Calculated properties

Au2 In3 P4 Sb1 (No. 8) | MACE-MPA-0 (machine-learned potential) | shear modulus (Hill average): 19.38 GPa | Young's modulus (Hill average): 52.76 GPa | highest zone-centre vibration of the computed cell: 225.3 cm⁻¹ | Poisson's ratio (Hill average): 0.361 | longitudinal speed of sound in a polycrystal: 3.391 km/s | transverse speed of sound in a polycrystal: 1.582 km/s
Ba1 Ca1 O4 Sr2 (No. 123) | DFT (PBEsol) | shear modulus (Hill average): 54.04 GPa | Young's modulus (Hill average): 135.5 GPa | highest zone-centre vibration of the computed cell: 330.5 cm⁻¹ | Poisson's ratio (Hill average): 0.254 | longitudinal speed of sound in a polycrystal: 5.720 km/s | transverse speed of sound in a polycrystal: 3.286 km/s
C1 Ge2 Si3 Sn2 (No. 6) | PET-OMat-S (machine-learned potential) | shear modulus (Hill average): 36.48 GPa | Young's modulus (Hill average): 92.97 GPa | highest zone-centre vibration of the computed cell: 629.0 cm⁻¹ | energy of mixing from Sn2Ge5C and Sn2Si5C in the Pm structure: -15.72 meV/atom | Poisson's ratio (Hill average): 0.274 | Vickers hardness (empirical estimate): 5.509 GPa
Co4 Ni4 Sc1 Ti3 (No. 8) | SevenNet-l3i5 (machine-learned potential) | shear modulus (Hill average): 60.47 GPa | Young's modulus (Hill average): 160.9 GPa | highest zone-centre vibration of the computed cell: 372.6 cm⁻¹ | energy of mixing from ScTi3Co8 and ScTi3Ni8 in the R3m structure: 4.424 meV/atom | Poisson's ratio (Hill average): 0.330 | longitudinal speed of sound in a polycrystal: 5.733 km/s
Ni7 Pt3 (No. 25) | EAM (force field) | shear modulus (Hill average): 62.48 GPa | Young's modulus (Hill average): 169.0 GPa | Poisson's ratio (Hill average): 0.352 | longitudinal speed of sound in a polycrystal: 4.452 km/s | transverse speed of sound in a polycrystal: 2.127 km/s | elastic Debye temperature: 311.3 K
TaCo4Al5 (P4/mmm) | PET-OMat-S (machine-learned potential) | shear modulus (Hill average): 97.49 GPa | Young's modulus (Hill average): 245.4 GPa | elastic constant C11: 276.1 GPa | elastic constant C12: 107.4 GPa | elastic constant C13: 131.4 GPa | elastic constant C33: 234.8 GPa
Ac1 I2 O4 Sr2 Y1 (No. 38) | DFT (PBEsol) | shear modulus (Hill average): 14.56 GPa | Young's modulus (Hill average): 38.84 GPa | highest zone-centre vibration of the computed cell: 594.5 cm⁻¹ | Poisson's ratio (Hill average): 0.334 | longitudinal speed of sound in a polycrystal: 3.200 km/s | transverse speed of sound in a polycrystal: 1.597 km/s
Ni1 Pd8 Pt3 (No. 1) | SevenNet-l3i5 (machine-learned potential) | shear modulus (Hill average): 51.90 GPa | Young's modulus (Hill average): 142.1 GPa | highest zone-centre vibration of the computed cell: 190.3 cm⁻¹ | Poisson's ratio (Hill average): 0.369 | longitudinal speed of sound in a polycrystal: 4.287 km/s | transverse speed of sound in a polycrystal: 1.953 km/s
Ag1 C1 N1 O1 (No. 11) | r2SCAN+D3(BJ) | shear modulus (Hill average): 7.32 GPa | Young's modulus (Hill average): 19.97 GPa | Poisson's ratio (Hill average): 0.364
Mo1 Rh1 Zr6 (No. 139) | PET-OMAD-S (machine-learned potential) | shear modulus (Hill average): 36.65 GPa | Young's modulus (Hill average): 98.24 GPa | elastic constant C11: 153.0 GPa | elastic constant C12: 105.0 GPa | elastic constant C13: 75.56 GPa | elastic constant C33: 122.8 GPa
Li1 Na1 O4 Pd1 Zn1 (No. 10) | MACE-MPA-0 (machine-learned potential) | shear modulus (Hill average): 38.18 GPa | Young's modulus (Hill average): 99.80 GPa | highest zone-centre vibration of the computed cell: 476.5 cm⁻¹ | Poisson's ratio (Hill average): 0.307 | longitudinal speed of sound in a polycrystal: 5.183 km/s | transverse speed of sound in a polycrystal: 2.736 km/s
In2 Po1 Rb2 Te1 (No. 2) | PET-MAD-S 1.6 (machine-learned potential) | shear modulus (Hill average): 11.97 GPa | Young's modulus (Hill average): 29.90 GPa | highest zone-centre vibration of the computed cell: 164.3 cm⁻¹ | energy of mixing from RbInPo and RbInTe in the Cmcm structure: -2.253 meV/atom | Poisson's ratio (Hill average): 0.249 | longitudinal speed of sound in a polycrystal: 2.666 km/s
CaNi4Si2 (I4/mcm) | PET-OMat-S (machine-learned potential) | shear modulus (Hill average): 37.89 GPa | Young's modulus (Hill average): 104.5 GPa | elastic constant C11: 226.7 GPa | elastic constant C12: 84.00 GPa | elastic constant C13: 100.5 GPa | elastic constant C33: 284.8 GPa
Ag2 Li1 Pt9 (No. 164) | MACE-MPA-0 (machine-learned potential) | shear modulus (Hill average): 62.56 GPa | Young's modulus (Hill average): 168.4 GPa | highest zone-centre vibration of the computed cell: 326.4 cm⁻¹ | energy of mixing from Pt3Ag and Pt3Li in the Pm-3m structure: 12.67 meV/atom | Poisson's ratio (Hill average): 0.346 | longitudinal speed of sound in a polycrystal: 3.872 km/s
Ca1 N2 Si2 Sr1 (No. 11) | PET-OMat-S (machine-learned potential) | shear modulus (Hill average): 42.54 GPa | Young's modulus (Hill average): 105.0 GPa | highest zone-centre vibration of the computed cell: 908.5 cm⁻¹ | Poisson's ratio (Hill average): 0.234 | longitudinal speed of sound in a polycrystal: 5.987 km/s | transverse speed of sound in a polycrystal: 3.527 km/s
Pd1 Pt3 Se5 Te3 (No. 146) | r2SCAN meta-GGA (remark: doubtful: differences from other cells or methods may come from unequal k-meshes, smearings or other settings) | shear modulus (Hill average): 27.90 GPa | Young's modulus (Hill average): 76.59 GPa
Mg2GeO4 (Pbam) | DFT (PBEsol) | shear modulus (Hill average): 92.31 GPa | Young's modulus (Hill average): 233.4 GPa | Poisson's ratio (Hill average): 0.265 | longitudinal speed of sound in a polycrystal: 7.912 km/s | transverse speed of sound in a polycrystal: 4.478 km/s | elastic Debye temperature: 698.9 K [measured: Mg2GeO4 (Pnma): transverse speed of sound = 4.22 km/s (polycrystal, 98.3% dense, 293 K, ultrasonic); Mg2GeO4 (olivine structure, Pnma): longitudinal speed of sound = 7.4 km/s (polycrystal, bulk density 4.028 g/cm3); Mg2GeO4 (spinel, Fd-3m): shear modulus = 110 GPa (single crystal, 298 K)]
Al1 Cu4 In1 S6 (No. 8) | PET-OMat-S (machine-learned potential) | shear modulus (Hill average): 23.21 GPa | Young's modulus (Hill average): 62.98 GPa | highest zone-centre vibration of the computed cell: 410.2 cm⁻¹ | energy of mixing from Cu2AlS3 and Cu2InS3 in the Imm2 structure: 3.995 meV/atom | Poisson's ratio (Hill average): 0.357 | longitudinal speed of sound in a polycrystal: 4.978 km/s
Ba6 N1 Pd1 (No. 12) | PET-OMAD-S (machine-learned potential) | shear modulus (Hill average): 8.47 GPa | Young's modulus (Hill average): 20.96 GPa | Poisson's ratio (Hill average): 0.237
Sc2Cu4Al5Ga (Cmmm) | PET-OMat-S (machine-learned potential) | shear modulus (Hill average): 64.40 GPa | Young's modulus (Hill average): 158.4 GPa | highest zone-centre vibration of the computed cell: 495.5 cm⁻¹ | energy of mixing from ScCu2Al3 and ScCu2Ga3 in the P6/mmm structure: -7.518 meV/atom | Poisson's ratio (Hill average): 0.230 | longitudinal speed of sound in a polycrystal: 6.197 km/s
Ni2 Se1 Te2 (No. 2) | PET-OMat-S (machine-learned potential) | shear modulus (Hill average): 20.99 GPa | Young's modulus (Hill average): 55.72 GPa | Poisson's ratio (Hill average): 0.327 | longitudinal speed of sound in a polycrystal: 3.353 km/s | transverse speed of sound in a polycrystal: 1.700 km/s | elastic Debye temperature: 206.8 K
Cu2CdSnSe3Te (Cm) | MACE-MPA-0 (machine-learned potential) | shear modulus (Hill average): 16.12 GPa | Young's modulus (Hill average): 43.32 GPa | Poisson's ratio (Hill average): 0.344
BaLaNi2As2 (P-3m1) | MACE-MPA-0 (machine-learned potential) | shear modulus (Hill average): 37.20 GPa | Young's modulus (Hill average): 94.67 GPa | elastic constant C11: 131.1 GPa | elastic constant C12: 52.39 GPa | elastic constant C13: 39.75 GPa | elastic constant C33: 104.7 GPa
Bi1 Hf1 Zr1 (No. 107) | MACE-MPA-0 (machine-learned potential) | shear modulus (Hill average): 57.59 GPa | Young's modulus (Hill average): 146.5 GPa | elastic constant C11: 164.3 GPa | elastic constant C12: 99.88 GPa | elastic constant C13: 71.24 GPa | elastic constant C33: 156.1 GPa